DFT results

compound & space group & system & experimental value & functional & remark & result \\
\hline
RhCo$_{7}$ & P-6m2 & ε$_{biax}$ = +2.4% in the (11-20) plane, all other strains zero & - & hybrid DFT (HSE06) & - & average DOS within approximately ±0.2 eV of the Fermi level 0.300 states/eV per atom; degree of spin polarisation around E$_{F}$ -35.94 %; maximum local spin moment 2.144 Bohr magnetons \\
TaNbS & P4mm & - & - & rVV10 & - & average DOS within approximately ±0.2 eV of the Fermi level 0.624 states/eV per atom \\
Hf$_{2}$TiSiO$_{8}$ & P2/m & under 3 GPa & - & MS-B86bl & doubtful & CBM effective mass 1.29 m₀ \\
Ta$_{3}$ZnN & Cmcm & under 2 GPa & - & SevenNet-l3i5 (machine-learned potential) & - & atomic volume 14.5 Å³/atom \\
HfTiTa$_{2}$Si$_{8}$ & P2 & [001], [010] shear strain component = +2.25% & - & DFT (r2SCAN) & - & mean distance to the closest neighbouring atom 2.548 Å; shortest Ta–X distance (X in the first shell) 2.600 Å; largest Ta–ligand distance in the first coordination shell 3.299 Å \\
C$_{2}$H$_{12}$F$_{6}$N$_{6}$Ti & C2/m & under 4 GPa & - & sX-LDA & - & calculated direct band gap 3.587 eV \\
NbRu3O8 & C2/m & +2% biaxial strain in the (001) plane, other dimensions held & - & DFT (r2SCAN) & - & mean distance to the closest neighbouring atom 1.996 Å; shortest Nb–X distance (X in the first shell) 2.012 Å; largest Nb–ligand distance in the first coordination shell 2.013 Å \\
TiTa$_{3}$SSe$_{7}$ & Pm & - & - & r2SCAN+D3(BJ) & - & average DOS within approximately ±0.4 eV of the Fermi level 0.595 states/eV per atom \\
ordered W$_{0.5}$Mo$_{0.5}$N & P-6m2 & - & - & r2SCAN+D3(BJ) & - & E$_{f}$ -0.36 eV per atom \\
stannite-type Cu$_{2}$CdSnTe$_{4}$ & - & uniaxially strained by -1.5% along [100] & - & MACE-MPA-0 (machine-learned potential) & - & atomic volume 31.1 Å³/atom \\
HfTe5 & Cmcm & -4.5% uniaxial strain along [100], other dimensions held & unstrained HfTe5 (Cmcm): band gap = 0.03 eV (single crystal, 185 K, ARPES) & SCAN+rVV10 & - & calculated bandgap 0.00 eV \\
Ni$_{2}$CoGaO$_{6}$ & R3 & +1% (0001) biaxial strain & - & DFT (r2SCAN) & - & atomic volume 9.1 Å³/atom \\